Simulation summary

WC predicts that tetragonal Na2MnCoAs2 (space group P-4m2) (under biaxial strain of +0.8% in the (110) plane) (remark: doubtful) has a net moment of 0.28 μB per atom.

RPBE gives TiNbO4 (space group I-4m2) (+3.6% biaxial strain in the (001) plane, other dimensions held) a net moment of 0.12 μB per atom.

vdW-DF-C09 gives fct CoPt a net moment of 1.09 μB per atom. In the lab, it shows a net moment of 1.2 μB/atom.

DFT (PBEsol) gives RuCo3GeSi3 (space group R3) (+1.5% biaxial strain in the (0001) plane) a net moment of 0.11 μB per atom.

DFT (PBE) gives rhombohedral MnCoC2O6 (space group R-3) (-2.25% biaxial (0001) strain at constant perpendicular cell length) a net moment of 0.20 μB per atom.

r2SCAN meta-GGA gives trigonal CoAgCuPd (space group P3m1) a net moment of 0.53 μB per atom.

DFT (PBEsol) predicts that cubic Sr2HfFeO6 (space group Fm-3m) (under biaxial strain of -0.8% in the (001) plane) has a net moment of 0.20 μB per atom.

DFT (PBE) gives Mn2PtNiSb2 (space group P-62m) a net moment of 1.19 μB per atom.

DFT (PBEsol) gives rhombohedral CrVO3 (space group R3c) (remark: doubtful: two programs disagree under PBEsol) a net moment of 1.00 μB per atom.

rev-vdW-DF2 predicts that FeCl2 (space group R-3m) has a net moment of 1.33 μB per atom. Experimentally, it has a saturation moment per atom of 1.467 μB (single crystal, in a saturating field, 4.2 K, saturation magnetisation above the metamagnetic transition).

DFT (PBE) predicts that rhombohedral BiRuFe2O6 (space group R3) (under +1.8% shear between [0001] and [1-100]) has a net moment of 0.10 μB per atom.

DFT-LDA predicts that tetragonal RuCoAs (space group P4/nmm) (remark: doubtful) has a net moment of 0.23 μB per atom.

PW91 predicts that hexagonal FeMnGe (space group P6_3/mmc) has a net moment of 1.49 μB per atom.

DFT (PBEsol) predicts that TmNiAs (space group F-43m) (on the lattice of TmNiSb) has a net moment of 0.58 μB per atom.

r2SCAN meta-GGA gives orthorhombic Cr3SiO8 (space group Pmmm) a net moment of 0.50 μB per atom.

optB88-vdW predicts that CdMnSSe (space group Cm) (-1% biaxial strain in the (001) plane) has a net moment of 1.25 μB per atom.

DFT (PBE) gives rhombohedral Li8VO6 (space group R-3) (fixed Li8HfO6 cell) a net moment of 0.07 μB per atom.

DFT-LDA predicts that trigonal GdYO3 (space group P3m1) has a net moment of 1.40 μB per atom.

PBE+U predicts that Mg2VAs2O9 (space group I4cm) has a net moment of 0.07 μB per atom.

DFT (PBE) gives tetragonal BaCaMn2Bi4 (space group P4mm) (under biaxial strain of -1% in the (100) plane) (remark: not the ground state) a net moment of 0.98 μB per atom.

DFT-LDA gives HfCoNiSi2 (space group I-4m2) (-0.75% biaxial strain in the (100) plane) a net moment of 0.00 μB per atom.

DFT (PBEsol) predicts that monoclinic Fe5CoNi4 (space group P2/m) has a net moment of 1.63 μB per atom.

DFT (PBE) gives monoclinic LiAgMn2O4 (space group P2/m) a net moment of 0.99 μB per atom.

DFT (PBE) gives Zr3Mo2CrN6 (space group P3m1) (remark: not the ground state) a net moment of 0.18 μB per atom.

r2SCAN meta-GGA gives monoclinic Ti2NbVO8 (space group Cm) (under biaxial strain of +2% in the (001) plane) a net moment of 0.17 μB per atom.

SCAN predicts that Sr2TiMnO6 (space group P4/mmm) (+1.6% biaxial strain in the (001) plane) (remark: not the ground state) has a net moment of 0.30 μB per atom.

DFT (PBEsol) predicts that IrRhCo2 (space group P2/m) has a net moment of 1.15 μB per atom.

DFT-LDA gives rhombohedral Co4GaGe3 (space group R3) (under biaxial strain of -2% in the (11-20) plane) a net moment of 0.03 μB per atom.

LDA (VWN) predicts that tetragonal Fe2PBr (space group P4mm) (magnetic ordering: ferromagnetic) has a net moment of 1.06 μB per atom.

DFT (PBEsol) predicts that Fe6PtPd (space group P4/mmm) (+3.6% shear strain between [100] and [001]) has a net moment of 2.07 μB per atom.

DFT (PBEsol) gives a sheet of TiVS4 a net moment of 0.03 μB per atom.

LDA (VWN) predicts that orthorhombic FeCoPd (space group Imm2) has a net moment of 1.56 μB per atom.